DFT results

## gallium tantalate(010) [No. 33], 13.9 Å thick film
PBEsol results
surface energy: 1.68 J/m²

## AgCu2Mg(100) [No. 119], 5.8 Å thick film
HSE06 results
remark: doubtful: it includes the strain energy of another functional's geometry
surface energy: 1.10 J/m²

## NaCl-type thulium monosulfide
SOGGA results
mean Fermi velocity: 0.442 10⁵ m/s
spin polarisation near the Fermi level: -96.21 %
largest spin moment on one atom: 1.224 μB
experiment: ordered moment 4 μB (powder, for Tm, 1.7 K, neutron diffraction)

## CuPd4Si3Sr2 [No. 115], Sb_Si defect (4-fold site), substitution level 1/12
PBEsol results
substitution energy: -0.22 eV

## cubic antiperovskite CFe3Zn, Au_Zn defect, substitution level 1/8
r²SCAN+rVV10 results
remark: doubtful
net spin moment of the cell: 56.44 μB

## Al3CoRu2 [No. 129], neutral Ru_Al defect (8-fold site), 24-site supercell
HISS results
density of states within about 0.4 eV of the Fermi level: 0.338 states/eV per atom
spin polarisation near the Fermi level: -10.43 %
largest spin moment on one atom: 1.580 μB

## Hf2NbO8Ti [No. 35]
optB86b-vdW+U results
density of states within about 0.4 eV of the Fermi level: 0.066 states/eV per atom
spin polarisation near the Fermi level: 45.22 %
largest spin moment on one atom: 0.855 μB

## Bi3CuTi2 [No. 115]
r²SCAN+rVV10 results
density of states within about 0.4 eV of the Fermi level: 0.734 states/eV per atom

## HfO6Pb2Ru [No. 87]
PBEsol results
density of states within about 0.2 eV of the Fermi level: 0.303 states/eV per atom
spin polarisation near the Fermi level: -89.43 %
largest spin moment on one atom: 1.150 μB

## CsRbSn2O3 [R-3m], neutral Sn vacancy, 28-atom cell
r²SCAN+D3(BJ) results
remark: doubtful: the moment doesn't fit the electron count, so bands are partly filled on this k-mesh
net spin moment of the cell: 1.482 μB
largest spin moment on one atom: 0.117 μB

## Mg2Sn4Sr [No. 2]
AM05 results
density of states within about 0.4 eV of the Fermi level: 0.405 states/eV per atom

## Al4Mo2Sc [No. 139]
HISS results
elastic constant C33: 376.9 GPa
elastic constant C44: 83.82 GPa
Poisson's ratio (Hill average): 0.225
longitudinal speed of sound in a polycrystal: 7.645 km/s
transverse speed of sound in a polycrystal: 4.557 km/s
elastic Debye temperature: 593.0 K

## B6C3La2Pu [No. 166]
SOGGA results
remark: not the ground state
net magnetic moment: 0.39 μB per atom

## C2GeNb4Sb [No. 187], neutral Sb_i defect, 32-site supercell
HSE03 results
density of states within about 0.4 eV of the Fermi level: 0.406 states/eV per atom

## O8V3W [No. 71]
r2SCAN results
mean distance from W to its 6 nearest neighbours: 1.931 Å

## CuF4Pb [No. 12]
HSE06 results
calculated band gap: 3.75 eV

## Au8Mg2Pd [No. 12]
PBEsol results
elastic Debye temperature: 209.5 K

## GeO8Zr3 [No. 42], P_O defect (3-fold site), substitution level 1/16
PBEsol results
remark: doubtful
calculated widest gap near the Fermi level: 1.135 eV

## V3Ru [Fm-3m]
HISS results
calculated band gap: 0.00 eV

## F6MgMo [No. 148], neutral V_Mg defect, 32-atom supercell, elemental reference states
r2SCAN results
remark: doubtful: it relaxed to a cell whose proportions differ from the given one's by over 8%
formation energy: 6.23 eV

## Hf2MoPt [No. 123], neutral O_i defect, 32-atom supercell, elemental reference states
vdW-DF2 results
remark: doubtful: it includes the strain energy of another functional's geometry
formation energy: -1.11 eV

## Al4PdSi [No. 141], neutral V_Al defect, 48-site supercell
BEEF-vdW results
density of states within about 0.4 eV of the Fermi level: 0.288 states/eV per atom

## As3GaLa2Rh4 [No. 21]
AM05 results
density of states within about 0.4 eV of the Fermi level: 0.666 states/eV per atom

## Cd5STe4 [No. 8]
r2SCAN results
calculated widest gap near the Fermi level: 0.713 eV
calculated gap between filled and empty levels: 0.713 eV

## Sn3SiO8 [P3]
HSE06 results
volume: 21.9 Å³ per atom

## Cd8Hg2SSe6Te3 [No. 6]
PET-OMAD-S+D3(BJ) (machine-learned potential) results
transverse speed of sound in a polycrystal: 1.419 km/s
elastic Debye temperature: 156.1 K

## Cu4Ga2ScZr [No. 187]
PBEsol results
formation energy: -0.39 eV per atom

## AuNi2Sc [No. 123], neutral V_Au defect, 32-site supercell
MS0 results
remark: doubtful
density of states within about 0.4 eV of the Fermi level: 0.206 states/eV per atom

## AlGaRb2SSe3 [No. 1]
LAK results
formation energy: -1.26 eV per atom

## TiMnFeCo [F-43m], (110) surface, 4.0 Å film
vdW-DF-C09 results
remark: doubtful
net magnetic moment: 1.38 μB per atom

## F6FrRu [No. 166]
PBEsol results
remark: doubtful
mean electron effective mass: 5.03 electron masses

## rhombohedral CuO2Sc, Au_Cu defect, doped with 6.25% gold
HSE06 results
lattice constant a: 3.224 Å
lattice constant c: 17.13 Å
mean distance from the doped site to its 2 nearest neighbours: 1.978 Å
change in volume per atom: 0.509 %